crystal & space group & system & method & remark & result & observed \\
\hline
Ti4ZnPd & Cmmm & - & HSE06 hybrid DFT & doubtful: the average over energy may be far from the value at the Fermi level itself, and can even change the other way & density of states N(E) averaged over approximately EF ± 0.2 eV 0.360 states/eV per atom & - \\
Co2SbAsSe2 & P21 & on the lattice of Co2SbAsS2 & HSE06 hybrid DFT & - & calculated lowest direct bandgap 1.400 eV & - \\
Ba4PtP & No. 10 & - & rSCAN & doubtful: it includes the strain energy of another functional's geometry & formation energy per atom -0.84 eV per atom & - \\
calcium indium oxide & No. 227 & (001) plane strained biaxially by -3.6%, remaining dimensions unchanged & HSE06 hybrid DFT & - & calculated lowest direct bandgap 3.951 eV; energy relative to the unstrained structure 35.99 meV per atom; ⟨σ∥⟩ (tension positive) -12.07 GPa & unstrained CaIn2O4 (orthorhombic, Pnma): band gap = 3.88 eV (powder, diffuse reflectance) \\
SnSiGe2 & P3m1 & - & DFT-LDA & - & density of states N(E) averaged over approximately EF ± 0.2 eV 0.100 states/eV per atom & - \\
Sr3S2Te & P-3m1 & - & PET-OMAD-S (machine-learned potential) & - & average volume per atom 29.4 A^3/atom & - \\
gamma′-Ni3Ga & - & - & HSE06 hybrid DFT & doubtful & average volume per atom 11.3 A^3/atom & - \\
Hf2MnAu & No. 123 & constrained to the Hf2MoAu lattice & HSE12s & without LO-TO splitting & highest phonon wavenumber at q = 0 (without LO–TO splitting) 223 cm-1 & - \\
PbHgBe2Te4 & No. 156 & - & r2SCAN meta-GGA & - & average volume per atom 30.3 A^3/atom & - \\
silver monohydride & No. 194 & - & r2SCAN meta-GGA & - & average volume per atom 10.4 A^3/atom & - \\
MoNi3Zn2 & No. 123 & - & HSE06 hybrid DFT & - & calculated energy band gap 0.00 eV & - \\
Fr2MnI2Cl4 & I4/mmm & -1% biaxial strain in the (001) plane & r2SCAN meta-GGA & without LO-TO splitting & highest phonon wavenumber at q = 0 (without LO–TO splitting) 341 cm-1 & - \\
TaCuAl2 & No. 123 & - & DFT (PBEsol) & - & θD from the mean sound velocity 448.1 K & - \\
Tl3H2F & I4/mmm & - & DD-r²SCANH & - & calculated energy band gap 1.06 eV & - \\
Na2Hf3ZrN6 & No. 8 & - & r2SCAN meta-GGA & - & average volume per atom 12.7 A^3/atom & - \\
NaRa2O6Br & No. 225 & - & HSE06 hybrid DFT & - & calculated energy band gap 2.86 eV & - \\